Calculated properties

NiSnF6 in R-3
functional: MS-PBEl
max. atomic spin moment m_s: 1.785 μ_B

Fe9Si2Sn in Immm
functional: DFT-PBEsol
average nearest-neighbor distance around Si (CN = 8): 2.409 Å

Mn6SSe2Te3 in Pm, on the lattice of Mg6SSe2Te3
functional: PBEsol+DMFT
maximum long-time d-shell magnetic moment in the paramagnetic phase: 4.832 μ_B
max. d-shell μ_inst: 4.849 μ_B

Ga8N5P3 in P3m1
functional: DFT-PBEsol
remark: without LO-TO splitting
top zone-centre optical mode: 640 cm^-1

CoMnTe in F-43m, uniaxially strained by -1.5% along [111]
functional: DFT-PBEsol
net magnetization: 1.33 Bohr magnetons per atom

ordered Hf0.5Ti0.5O2 in I41/amd
functional: DFT-r2SCAN
formation energy from the elements: -3.53 eV per atom
measured: HfTiO4 (orthorhombic alpha-PbO2 type, disordered, Pbcn): formation enthalpy -2034 kJ/mol (powder, 298 K, oxide-melt solution calorimetry with tabulated oxide enthalpies)

Al4SbBi3 in P-43m
functional: rSCAN
conduction-band effective mass: 0.03 mₑ

BiLiMgPt in F-43m
functional: rev-vdW-DF2
lowest q = 0 optical phonon frequency ν_opt (minus sign if imaginary): 75.97 cm^-1

BaZnGe in P63/mmc, +0.8% biaxial strain in the (0001) plane
functional: HSEsol
remark: without LO-TO splitting
top zone-centre optical mode: 194 cm^-1

Gd2La2N3O in Pm
functional: SevenNet-l3i5 (machine-learned potential)
atomic volume: 16.7 A^3/atom

BaFMnP in P4/nmm
functional: optPBE-vdW
formation energy from the elements: -1.99 eV per atom

ScCuZn2 in Fm-3m
functional: DFT-HSE06
density of states within about 0.2 eV of the Fermi energy: 0.300 states/eV per atom
mean Fermi speed: 6.860 10⁵ m/s

ordered Zn0.25Hg0.75S in Amm2, at the lattice parameters of ZnHg3Se4
functional: BEEF-vdW
remark: without LO-TO splitting
top zone-centre optical mode: 225 cm^-1

BaMgAu2Al2 in P-3m1
functional: DFT-HSE06
atomic volume: 23.3 A^3/atom

beryllium selenide (BeSe) in P-3m1
functional: SCAN+rVV10
calculated band gap: 3.40 eV
measured: BeSe (F-43m): band gap 4.0 eV

Ni2SnTa2 in Cmmm, at the lattice parameters of Zr2Ni2Sn
functional: DFT-HSE06
lowest q = 0 optical phonon frequency ν_opt (minus sign if imaginary): -51.79 cm^-1

AlHf4N4 in I4/m, at a pressure of 16 GPa
functional: DFT-PBEsol
lowest q = 0 optical phonon frequency ν_opt (minus sign if imaginary): 146.7 cm^-1

SSeV in P3m1
functional: HSE06+D3(BJ)
atomic volume: 17.5 A^3/atom

TaNbIn in I4mm
functional: rVV10
atomic volume: 19.9 A^3/atom

MoNTa in P4/nmm
functional: DFT-HSE06
density of states within about 0.2 eV of the Fermi energy: 0.215 states/eV per atom

AlF6Rh in R-3
functional: DFT-r2SCAN
shear modulus (VRH average): 50.99 GPa
aggregate Young's modulus Y (VRH): 117.9 GPa
highest Gamma-point phonon wavenumber of the calculated cell: 662.4 cm^-1
excess enthalpy over a mechanical mixture of R-3c RhF3 and R-3c AlF3: 41.18 meV/atom
Hill-averaged Poisson ratio: 0.156
longitudinal acoustic velocity (polycrystalline average): 5.235 km/s

AuBNb in P-62m
functional: DFT-PBEsol
lowest q = 0 optical phonon frequency ν_opt (minus sign if imaginary): 51.08 cm^-1

3R-niobium diselenide in R3m
functional: DFT (LDA)
atomic volume: 20.7 A^3/atom
measured: volume 21.62 Å³/atom (diffraction)

CdCsKO2 in C2/m
functional: DFT-PBEsol
atomic volume: 22.6 A^3/atom

Bi6Ga5In in P3m1
functional: MACE-MPA-0+D3(BJ) (machine-learned potential)
remark: without LO-TO splitting
top zone-centre optical mode: 180 cm^-1

Cs2Mg2O7Si2 in P-31m
functional: DFT-r2SCAN
conduction-band effective mass: 0.39 mₑ

BeSe4Zn3 in Pm
functional: r²SCAN0
calculated band gap: 3.95 eV

TaNi2Al in Fm-3m
functional: vdW-DF3-opt1
calculated band gap: 0.00 eV
measured: band gap 0 eV (Heusler, a metal, no gap)

MgCu2O3 in Pmmn
functional: MACE-MPA-0 (machine-learned potential)
formation energy from the elements: -1.38 eV per atom

ordered YP0.25Sb0.75 in Cmmm
functional: DFT-HSE06
atomic volume: 27.8 A^3/atom

ordered Sc2As0.5Sb0.5Bi in P2/m
functional: PET-MAD-S 1.6 (machine-learned potential)
remark: without LO-TO splitting
top zone-centre optical mode: 235 cm^-1

HfIrNiPt in Pmmm
functional: DFT-r2SCAN
spin polarisation of the electronic states near the Fermi level: -56.60 %
max. atomic spin moment m_s: 0.527 μ_B